First-principles data

In3Ga2AlN6 [#156], applied [11-20]–[1-100] shear of +4.5% | PBE0@PBE | calculated smallest direct gap: 2.018 eV
Ga2AlAs3 [#156], at the lattice parameters of Ga2AlP3 | r²SCAN | hole mass (harmonic mean over directions): 0.205 m_e
SiGe [#44] | PBE | lattice constant a: 3.962 Å | lattice constant b: 3.966 Å | lattice constant c: 27.93 Å | density: 3.811 g/cm³ | mean distance to the nearest neighbour: 2.408 Å
Ba2SrZr3O9 [P4/mmm], on the lattice of Ba2SrTi3O9 | PBE | mean distance to the nearest neighbour: 2.154 Å | mean distance from the Zr site to its 6 nearest neighbours: 1.996 Å
V3Te4 [#12] | PBEsol | volume: 21.0 Å³ per atom [measured: volume = 22.29 Å³/atom (diffraction)]
Zr3WO8 [#1] | PBE | volume: 11.6 Å³ per atom
rock salt ZnO [#225] | PBEsol | density: 6.922 g/cm³ | mean distance to the nearest neighbour: 2.137 Å | lattice constant a: 4.274 Å | mean distance from the Zn site to its 6 nearest neighbours: 2.137 Å [measured: density = 6.91 g/cm³ (rock salt), a = 4.28 Å (rock salt, high-pressure allotrope)]
In3AlN2As2 [C2] | LDA | formation energy: -0.40 eV per atom
TaW3Ag [#8], at 5 GPa | PBE | density of states within about 0.2 eV of the Fermi level: 0.632 states/eV per atom
TaVO5 [#63], at 6 GPa | PBEsol | volume: 14.6 Å³ per atom [measured: TaVO5 (Pnma) at ambient pressure: volume = 16.19 Å³/atom (diffraction)]
BaSrZrTiO6 [#47] | PBEsol | lattice constant a: 4.074 Å | lattice constant b: 5.713 Å | lattice constant c: 5.719 Å | density: 5.738 g/cm³ | mean distance to the nearest neighbour: 2.160 Å
WMo2N3 [#164], (0001) biaxial strain, ε = +1% | PET-OMAD-S (machine-learned potential) | volume: 10.0 Å³ per atom
W3Mo2CrN6 [C2/m], -1.2% biaxial strain in the (001) plane | MACE-MPA-0 (machine-learned potential) | volume: 9.6 Å³ per atom
GeSi2O6 [#5], (001) biaxial strain, ε = -0.5% | PBE | energy relative to the unstrained cell: 0.309 meV/atom | mean in-plane stress, positive in tension: -0.379 GPa
Sc3C2I [P-3m1] | r²SCAN | hole mass (harmonic mean over directions): 0.396 m_e
PbGe3 [#156] | PET-MAD-S 1.6 (machine-learned potential) | elastic constant C44: 22.12 GPa
Zn6S4SeTe [#156] | HSE06@PBE | calculated band gap: 1.07 eV
TiSi3O8 [#115], uniaxial [001] strain of +2% | B3LYP | calculated smallest direct gap: 6.245 eV
KBiNb2O6 [#123], at 5 GPa | PBE | volume: 12.9 Å³ per atom
Ru3Ir [Pmm2], +4.5% biaxial strain in the (001) plane, other dimensions held | PBE | density of states within about 0.2 eV of the Fermi level: 1.007 states/eV per atom | energy relative to the unstrained cell: 120.0 meV/atom | mean in-plane stress, positive in tension: 27.39 GPa
RbDyPdO3 [Imm2] | PBEsol | formation energy: -1.80 eV per atom
K2OsCl5Br [#107] | PBE | formation energy: -1.15 eV per atom
Rb2KBiF6 [#225] | PBEsol | volume: 21.2 Å³ per atom [measured: volume = 20.56 Å³/atom (diffraction)]
TaSi4C5 [#156] | LDA | density of states within about 0.2 eV of the Fermi level: 0.279 states/eV per atom